Simulation summary

According to LC-ωPBE, orthorhombic SiS2 in Ibam (-1% uniaxial strain along [001]) has a theoretical smallest direct gap of 9.749 eV.
At the HSE06@PBE level, cubic gallium mononitride shows a theoretical smallest direct gap of 3.021 eV. Experimentally, it has a band gap of 3.3 eV (zincblende, low temperature).
According to CAM-B3LYP, boron monoselenide in Fmm2, orthorhombic has a theoretical smallest direct gap of 7.118 eV.
At the HSE06 level, Ge1 Se1 Sn1 Te1 in Pm, monoclinic ((001) in-plane biaxial strain of +3%) shows a theoretical smallest direct gap of 1.183 eV.
At the LDA level, Bi2S3 in P21/m shows a theoretical smallest direct gap of 1.126 eV. Experiment gives Bi2S3 (Pnma) a smallest direct gap of 1.7 eV (electrodeposited film).
At the rSCAN level, Al2B4PAs5 in Cm shows a theoretical smallest direct gap of 0.901 eV.
According to HSE06, chalcopyrite copper indium ditelluride ((001) in-plane biaxial strain of -2%) has a theoretical smallest direct gap of 1.007 eV. When unstrained CuInTe2 (I-42d) is measured, the band gap is 0.95 eV.
According to HSE06, Ca2 O9 Sr1 Tl4 in R32, rhombohedral has a theoretical smallest direct gap of 1.198 eV.